## BaPdBr$_6$ (R-3)
rev-vdW-DF2 results
cell volume per atom: 28.9 Å^3/atom

## H$_3$IO$_3$·H$_2$O (P2$_1$)
r2SCAN+D4 results
cell volume per atom: 11.9 Å^3/atom

## TlAu(SeO4)2 (C2/m)
r2SCAN+rVV10 results
cell volume per atom: 14.9 Å^3/atom

## CsMnBr$_3$ (P6$_3$/mmc)
r2SCAN+U+rVV10 results
heat of formation: -1.64 eV atom⁻¹

## TlCrSn2Se6 (C2/m)
r2SCAN+rVV10 results
remark: the magnetic order is undecided
magnetization M: 0.00 μ_B/atom

## zircon-type LuPO$_4$, gap: HSE06, wavelength: 589, thickness: 500
an independent-particle absorption spectrum (r2SCAN, shifted to HSE06's gap) results
Abbe number V$_d$: 75.4

## NaLiHg$_2$As$_2$ (P-3m1), temperature: 300, doping: 20
a constant relaxation time in r2SCAN with spin-orbit coupling results
CRTA Seebeck coefficient α at an n-type carrier density of 10²⁰ cm⁻³ and 300 K: -48 μV K⁻¹
p-type Seebeck coefficient S (CRTA, p = 10²⁰ cm⁻³, T = 300 K): 39 μV K⁻¹

## Sc$_2$CuGe$_2$ (C2/m)
DFT (r2SCAN) results
highest magnetic moment on any atom: 0.13 μB
magnetisation μ$_{0M}$: 0.05 T
magnitude of the spin polarization at the Fermi level: 22 %
magnetic energy difference ΔE = E$_{other}$ − E$_{FM}$ (lowest-energy other order): 7.5 meV per magnetic atom

## PdZr$_2$S$_4$ (Cm)
vdW-DF3-opt2 results
calculated bandgap energy: 0.36 eV

## SrCu$_2$Ge$_2$ (I4/mmm)
DFT (r2SCAN) results
calculated bandgap energy: 0.00 eV

## Ge$_2$P$_2$S$_6$ (P2$_1$/c)
DFT (r2SCAN) results
high-frequency relative permittivity: 6.52

## Hg(CN)$_2$ (I-42d)
r2SCAN+rVV10 results
cell volume per atom: 19.6 Å^3/atom
measured: volume 20.64 Å³/atom (diffraction)

## ReAsO$_6$ (R-3)
DFT (r2SCAN) results
static relative permittivity: 57.0

## Li$_4$CdP$_2$ (P3m1)
r2SCAN+rVV10 results
calculated E$_g$^dir: 1.38 eV

## PtGeS (Pca21)
DFT (r2SCAN) results
cell volume per atom: 17.1 Å^3/atom

## Li$_2$Ca(SO$_4$)$_2$ (C2/c)
DFT (r2SCAN) results
energy above the convex hull of competing phases: 29 meV/atom

## AgSbP2Se6 (R-3)
DFT (r2SCAN) results
static relative permittivity: 28.5

## TiO(SO$_4$) (C2/c)
r2SCAN+D4 results
cell volume per atom: 11.7 Å^3/atom
measured: TiO(SO4) (Pnma): volume 12.95 Å³/atom (298 K, diffraction)

## BiTi$_2$NCl$_2$ (P2/m)
r2SCAN, for the best-conducting or the mean polarisation results
energy of the first plasmon for the polarisation of highest conductivity or averaged over polarisations: 3.79 eV

## Sr5Mg6Hg4P10 (C2/m)
DD-r2SCANH with spin-orbit coupling results
energy by which the lowest direct gap exceeds the band gap with the DD-r2SCANH functional: 0.00 eV

## K2PtCl4 (P4/mmm)
hybrid DFT (HSE06) results
calculated bandgap energy: 3.37 eV

## YNi$_4$P$_2$ (P4$_2$/mnm)
r2SCAN+rVV10 results
magnetization M: 0.00 μ_B/atom

## Ca$_2$Ni(CN$_2$)N (P4/mbm)
r2SCAN+rVV10 results
heat of formation: -0.67 eV atom⁻¹

## β-SrCN$_2$
r2SCAN+rVV10 results
conduction-band density of states effective mass: 0.58 m0
smallest principal value of the conduction-band effective mass tensor: 0.52 m0
maximum directional electron effective mass: 0.76 m0
energy separation to the next conduction band at the CBM: 3.43 eV
density of states effective mass of holes m$_{dh}$: 2.27 m0
effective hole mass m$_h$* along the direction of smallest mass: 0.63 m0

## NaSnN (P6$_3$mc)
DFT (r2SCAN) results
static relative permittivity: 12.2

## LiLu(CN2)2 (C2/m)
hybrid DFT (HSE06) results
magnetization M: 0.00 μ_B/atom

## NaBiO$_2$ (C2/c)
r2SCAN+rVV10 results
magnetization M: 0.00 μ_B/atom

## Na13Mg4(CO3)8Cl5 (F23)
DFT (r2SCAN) results
magnetization M: 0.00 μ_B/atom

## Li2CuAs (F-43m)
DD-r2SCANH with spin-orbit coupling results
energy by which the lowest direct gap exceeds the band gap with the DD-r2SCANH functional: 0.00 eV

## Li$_2$CN$_2$ (I4/mmm)
hybrid DFT (HSE06) results
calculated bandgap energy: 4.35 eV

## Sr$_2$Pt$_2$Al (Immm)
a learned potential, harmonic, on a structure that the potential relaxed and DFT didn't results
lowest Γ-point optical phonon frequency from a machine-learned potential (negative if imaginary): 91 cm-1
maximum phonon frequency at Γ from a machine-learned interatomic potential (no NAC): 321 cm-1
lowest phonon frequency at cell-doubling wavevectors from a machine-learning potential (negative if imaginary): 47 cm-1
frequency of the most unstable phonon mode with a machine-learned interatomic potential (negative, or 0 if all modes are stable): 0 cm-1
upper limit of the phonon spectrum predicted by an ML potential: 339 cm-1
first moment of the normalised phonon DOS from a machine-learned potential: 132 cm-1

## PtI$_2$ (Pnma)
r2SCAN+rVV10 results
cell volume per atom: 34.7 Å^3/atom